Computed values

Compound & Symmetry & Theory & Result & experimental value \\
\hline
Sc2Ni2Sn & No. 65 & r2SCAN meta-GGA & mean atomic volume 17 Å³ per atom & Sc2Ni2Sn (P4/mbm): volume 17.00 Å³/atom (diffraction) \\
RbK4I4Br & No. 87 & r2SCAN+rVV10 & closest K–Br contact distance 3.36 Å; closest K–I contact distance 3.45 Å; closest Rb–Br contact distance 3.48 Å & - \\
La3Rh4Sn2 & C2/m & r2SCAN meta-GGA & ε_2 at 0.5 eV excluding the intraband (Drude) term 51; ε_2 at 0.75 eV excluding the intraband (Drude) term 44; ε_2 at 1 eV excluding the intraband (Drude) term 31; ε_2 at 1.25 eV excluding the intraband (Drude) term 24; ε_2 at 1.5 eV excluding the intraband (Drude) term 21; ε_2 at 2 eV excluding the intraband (Drude) term 17 & - \\
Ti4MnAl3 & No. 123 & r2SCAN meta-GGA & mean atomic volume 15 Å³ per atom & - \\